Simulation summary

CdZn3S4 (P-4m2) by DFT-PBEsol (remark: without LO-TO splitting) => highest zone-center phonon 324 cm⁻¹
Cd₆SeS₃Te₂ (C2, #5), under +1.2% shear between [100] and [010] by Stillinger-Weber (force field) (remark: without LO-TO splitting) => highest zone-center phonon 366 cm⁻¹
LaRhSi (P4/nmm), on the lattice of CaRhSi by DFT-PBEsol (remark: without LO-TO splitting) => highest zone-center phonon 352 cm⁻¹
Sr-In compound Sr₃In₄ (Immm, #71) by PET-OMAD-S (machine-learned potential) (remark: without LO-TO splitting) => highest zone-center phonon 160 cm⁻¹
sulfur dioxide (SO₂) (P2₁2₁2₁, #19), under 2 GPa by PET-OMat-S+D3(BJ) (machine-learned potential) (remark: without LO-TO splitting) => highest zone-center phonon 1247 cm⁻¹; vs measured: SO2 (Aea2) at ambient pressure: highest zone-centre phonon = 1322 cm⁻¹ (infrared absorption)
MgNaAsO₄ (I-4, #82), under 20 GPa by DFT-PBEsol (remark: without LO-TO splitting) => highest zone-center phonon 868 cm⁻¹
distrontium cuprate (Sr₂CuO₃) (Immm, #71), (001)-plane biaxial strain: +1.2% by SevenNet-0 (machine-learned potential) (remark: without LO-TO splitting) => highest zone-center phonon 470 cm⁻¹
ordered Ge₀.₂₅Si₀.₇₅ (I-42d, #122), +3% strain along the [100] axis, no transverse cell relaxation by MACE-MPA-0 (machine-learned potential) (remark: without LO-TO splitting) => highest zone-center phonon 381 cm⁻¹; vs measured: Ge0.25Si0.75 (diamond-type random alloy, Fd-3m): highest zone-centre phonon = 502 cm⁻¹ (film, 300 K, Raman scattering)
Sc-Co-Ni-Zn compound Sc₆CoNi₃Zn₂ (I4mm, #107) by MACE-MPA-0 (machine-learned potential) (remark: without LO-TO splitting) => highest zone-center phonon 216 cm⁻¹
calcium beryllium arsenide (CaBe₅As₄) (P-3m1, #164) by DFT-PBEsol (remark: without LO-TO splitting) => highest zone-center phonon 509 cm⁻¹
In2Al2AsBi3 (P3m1), on the lattice of In2Al2AsSb3 by PBEsol+SOC (remark: without LO-TO splitting) => highest zone-center phonon 352 cm⁻¹
rhenium diboride (ReB₂) (R-3m, #166) by DFT-HSE06 (remark: without LO-TO splitting) => highest zone-center phonon 889 cm⁻¹